DFT results

Within HSE06, MnFePt2 [I-4m2, tetragonal] is found to have a cell volume per atom of 14.8 A^3/atom.
Within GFN1-xTB (tight binding), GeSi2 [I-4m2, tetragonal] (uniaxially strained by +1.2% along [001]) is found to have a cell volume per atom of 22.8 A^3/atom.
Within PBEsol, HfNbTa2Ge2 [Cmcm, orthorhombic] (at 2.5 gigapascals) is found to have a cell volume per atom of 17.2 A^3/atom.
GaPSe4 [P-42c] (at 1 GPa) was studied in HSE06+D3, where its cell volume per atom equals 26.9 A^3/atom.
Within PET-OMAD-S (machine-learned potential), Na2HgSiS4 [I-42m, tetragonal] (uniaxially strained by -4.5% along [110]) is found to have a cell volume per atom of 23.4 A^3/atom.
Within HSE12, stannite Cu2HgSiTe4 [I-42m, tetragonal] is found to have a cell volume per atom of 28.1 A^3/atom.
Within MACE-MPA-0+D3(BJ) (machine-learned potential), Hg2SeS [P1] is found to have a cell volume per atom of 25.1 A^3/atom.
SbSe2 [C2/m, monoclinic] was studied in r2SCAN+D3(BJ), where its cell volume per atom equals 28.3 A^3/atom.
LaAgPt2Tl2 [Cccm, orthorhombic] was studied in PET-OMAD-S (machine-learned potential), where its cell volume per atom equals 21.5 A^3/atom.
Within PBEsol, YScInN3 [P3m1, trigonal] (under biaxial strain of -2.25% in the (10-10) plane) is found to have a cell volume per atom of 12.3 A^3/atom.
LiGaO2 [I-42d, tetragonal] was studied in PET-OMAD-S (machine-learned potential), where its cell volume per atom equals 10.8 A^3/atom. As measured, LiGaO2 (Pna21) has a volume of 10.75 Å³/atom (diffraction).
NbFe2In [Fm-3m, cubic] was studied in revTPSS, where its cell volume per atom equals 13.9 A^3/atom.